Compound & Symmetry & System & Theory & Result & experiment \\
\hline
C$_3$NbTa$_2$ & No. 12 & phosphorus on the carbon site (site 2 of 2), 1 in 15 & DFT (PBEsol) & a 5.495 Å; b 9.522 Å; c lattice constant 3.172 Å; doped-site bond distance d$_{avg}$, averaged over the 6 nearest neighbours 2.415 Å; change in cell volume per atom 2.995 % & - \\
zinc-blende HfC & F-43m & In substituting for Hf, 1 in 16 & DFT (PBE) & a 5.046 Å; doped-site bond distance d$_{avg}$, averaged over the 4 nearest neighbours 2.300 Å; change in cell volume per atom 0.344 % & - \\
FeAs2 & Pnnm & - & DFT (PBEsol) & a 5.243 Å; b 5.906 Å; c lattice constant 2.841 Å & a = 5.301, b = 5.986, c = 2.882 Å (diffraction, on the paper's own axes) \\
Al$_6$As$_4$PSb & No. 8 & tin on the aluminum site (site 5 of 6), 1 in 12 & DFT (PBE) & a 21.28 Å; b 4.130 Å; c lattice constant 7.128 Å; doped-site bond distance d$_{avg}$, averaged over the 4 nearest neighbours 2.705 Å; change in cell volume per atom 2.164 % & - \\
GaB5As6 & Pmm2 & - & r2SCAN meta-GGA & a 3.471 Å; b 10.51 Å; c lattice constant 4.941 Å & - \\
GeSiW & No. 107 & molybdenum on the tungsten site, 1 in 9 & DFT (PBEsol) & a 3.256 Å; c lattice constant 8.011 Å; doped-site bond distance d$_{avg}$, averaged over the 10 nearest neighbours 2.657 Å; change in cell volume per atom -0.069 % & - \\
AsGaIn$_2$Sb$_2$ & No. 156 & - & DFT (PBEsol) & a 4.416 Å; c lattice constant 21.65 Å & - \\
O$_2$Ru & No. 136 & - & DFT (PBE) & a 4.524 Å; c lattice constant 3.122 Å; D$_{calc}$ 6.918 g/cm^3; avg. NN distance r$_{NN}$ 1.955 Å; average distance from Ru to its 6 nearest neighbors 1.982 Å & a = 4.52, c = 3.12 Å (C4 (rutile) type), density 6.97 g/cm³ (rutile) \\